First-principles data

Compound  Symmetry  Case  Functional  Remark  Result  experiment
CrSnO2  P63/mmc  +1.5% biaxial strain in the (11-20) plane  DFT-PBEsol  doubtful: the average over energy may be far from the value at the Fermi level itself, and can even change the other way  DOS near EF (about ±0.2 eV) 0.169 states/eV per atom; DOS spin polarization near EF 42.34 %  -
MgCu2GeTeSe3  Cm, no. 8  -  r2SCAN-L  -  V/N 24.1 Å³/atom  -
SnBrI  C2/m, no. 12  -  r2SCAN+rVV10  -  theoretical Eg^dir 2.140 eV  -
NiAs-type platinum monobismuthide  P63/mmc, no. 194  -  DFT (r2SCAN)  -  V/N 23.2 Å³/atom  volume 22.13 Å³/atom (diffraction)
Ta2MnFeRu4  I4/mmm, no. 139  -  GAM  -  DOS near EF (about ±0.4 eV) 0.573 states/eV per atom; DOS spin polarization near EF 28.69 %; largest local magnetic moment (spin contribution) 3.714 Bohr magnetons  -
Hf3Zr  Pm-3m, no. 221  -  SOGGA  -  V/N 21.6 Å³/atom  -
AgAlS2 (silver aluminum disulfide)  P3m1, no. 156  -  DFT (r2SCAN)  without LO-TO splitting  maximum zone-center phonon frequency (no LO-TO splitting) 445 cm-1  -
Cu3Co  Pm-3m, no. 221  -  DFT-PBEsol  -  DOS near EF (about ±0.4 eV) 1.242 states/eV per atom; DOS spin polarization near EF -69.19 %; highest Γ-point phonon frequency of the simulation cell 280.4 cm-1; largest local magnetic moment (spin contribution) 1.329 Bohr magnetons  -
HfScCu  P4/mmm, no. 123  -  DFT (LDA)  -  theoretical electronic band gap 0.00 eV  -
Rh2Ni2Mg3In  Fmmm, no. 69  -  PET-MAD-S 1.6 (machine-learned potential)  -  lowest optical-branch frequency at the BZ center (negative for an imaginary mode) 66.28 cm-1  -
CdAsO2Cl  P21/m, no. 11  constrained to the CdSbO2Cl lattice  DFT (r2SCAN)  without LO-TO splitting  maximum zone-center phonon frequency (no LO-TO splitting) 639 cm-1  -
CsCdSb  P63/mmc, no. 194  -  PBEsol+D3(BJ)  -  V/N 36.7 Å³/atom  -
Hg2SeTe  P3m1, no. 156  constrained to the Cd2SeTe lattice  DFT (r2SCAN)  without LO-TO splitting  maximum zone-center phonon frequency (no LO-TO splitting) 172 cm-1  -
In2Si2Te3S3  Cm, no. 8  -  HSE06+D3(BJ)  -  average electron effective mass 0.28 m_e  -
Pd5SnSe2  I4/mmm, no. 139  ε_biax = +1.5% in the (001) plane  r2SCAN+D3(BJ)  -  V/N 18.0 Å³/atom  -
F  P63/m  at 1 GPa  CAM-B3LYP  -  theoretical electronic band gap 10.23 eV  -